DFT results

Hf3Pb in I4/mmm by r²SCAN → formation energy -0.1 eV atom⁻¹
Ba2B3S6Br in R32 by HSE06 → clamped-ion dielectric permittivity ε(∞) 3.44, wavenumber of the lowest optical phonon at the Γ point 34 1/cm, highest optical phonon frequency for q → 0 including the nonanalytic term 971 1/cm
RbLiO in P21/m by r²SCAN+rVV10 → bulk elastic modulus 30 GPa
K2OsO2(OH)4 in I4/mmm by r²SCAN+rVV10 → total magnetic moment per atom 0.0 Bohr magnetons per atom
NaBePdBr5 in Pm by r²SCAN → clamped-ion dielectric permittivity ε(∞) 3.93
BaUO2Br6 in P1 by r²SCAN → position of the strongest Raman peak 226 1/cm, differential Raman cross-section per unit volume of the most intense peak above 50 cm⁻¹ 3379.6 10⁻⁹ per cm and steradian, differential Raman cross-section per unit volume summed over all non-LO lines above 50 cm⁻¹ 7893.3 10⁻⁹ per cm and steradian, area of the strongest Raman peak normalized to the total area above 50 cm⁻¹ (LO phonons omitted) 43 %, maximum phonon frequency ω_max at the Gamma point (no NAC) 859 1/cm
Cs2Sn2BrCl5 in Pmc21 by HSE06 → theoretical min. direct gap 2.88 eV, theoretical band gap including spin-orbit coupling 2.75 eV
BaSb4Te3 in P4/mmm by PBEsol → formation energy -0.2 eV atom⁻¹
Rb2HgZnP2 in Imm2 by r²SCAN+rVV10 → volume per atom 27 A^3/atom
Li3BiBr6 in P31m by r²SCAN → formation energy -1.3 eV atom⁻¹
Cs6K2O in I4/mmm by HSE06 → theoretical band gap 0.0 eV
CsSbF4 in P21 by DD-r²SCANH with spin-orbit coupling → excess of the smallest direct bandgap over the fundamental bandgap at the DD-r2SCANH level 0.04 eV
BaGaH5 in Pmn21 by r²SCAN, static, by perturbation theory → zero-frequency NLO coefficient d for co-polarized fields, maximized over direction 1.64 pm/V, static Kurtz–Perry coefficient dKP 0.96 pm/V
BPN2 in Pmn21, temperature: 300, bands: hse06, carriers: holes, doping: 19 by r²SCAN's bands fitted to HSE06's (with spin-orbit coupling) → input bandgap (HSE06+SOC) 2.47 eV
Rb3PdH5 in P4/mbm by r²SCAN → volume per atom 20 A^3/atom [lab value: volume 20.24 Å³/atom (diffraction)]
LuMgCd2 in Fm-3m by r²SCAN → formation energy -0.3 eV atom⁻¹
Ge2Te3I4 in R-3m by r²SCAN+D4 → density 5.32 g cm⁻³, energy above the lowest-energy combination of other phases 35 meV per atom
CaTi2Al14Si6 in Fd-3m by PBEsol → volume per atom 16 A^3/atom
Cd2Ru(CN)6 in P-31m by r²SCAN+rVV10 (remark: without LO-TO splitting) → maximum zone-center phonon frequency (no LO-TO splitting) 2168 1/cm
ScTeI in F-43m by r²SCAN+D4, averaged at 300 K → direction-averaged hole mass 1.04 m_0
SrHg2 in Imma by PBEsol → intrinsic coherence length ξ0 847 nm, λ⟨ω²⟩ 27 meV², clean-limit London penetration depth 65 nm, Allen–Dynes logarithmic average frequency 5.4 meV
Ca2BN2(N3) in C2/m by r²SCAN, of the electrons alone, at long wavelengths → index of refraction (n) 1.817, linear birefringence 0.445
Ca2AlNbO6 in R-3 by PBEsol → total magnetic moment per atom 0.0 Bohr magnetons per atom
demicheleite-(Br) (BiSBr) in Pnma by r²SCAN+D4 → static dielectric constant 37